Benchmark for shandite (Ni3Pb2S2)

Volume: calculated: AM05 17.22 Å³/atom; PET-OMat-S (machine-learned potential) 18.21 Å³/atom; r2SCAN meta-GGA 17.79 Å³/atom; DFT (PBEsol) 17.17 Å³/atom; PET-OMAD-S (machine-learned potential) 17.26 Å³/atom; r²SCAN+rVV10 17.41 Å³/atom; SevenNet-0 (machine-learned potential) 18.23 Å³/atom; DFT-LDA 16.53 Å³/atom; RPBE 19.38 Å³/atom; optB88-vdW 18.21 Å³/atom; DFT (PBE) 18.39 Å³/atom; SevenNet-l3i5 (machine-learned potential) 18.25 Å³/atom; AM05+U 16.18 Å³/atom; SCAN 17.56 Å³/atom | experiment: 17.51 Å³/atom (diffraction)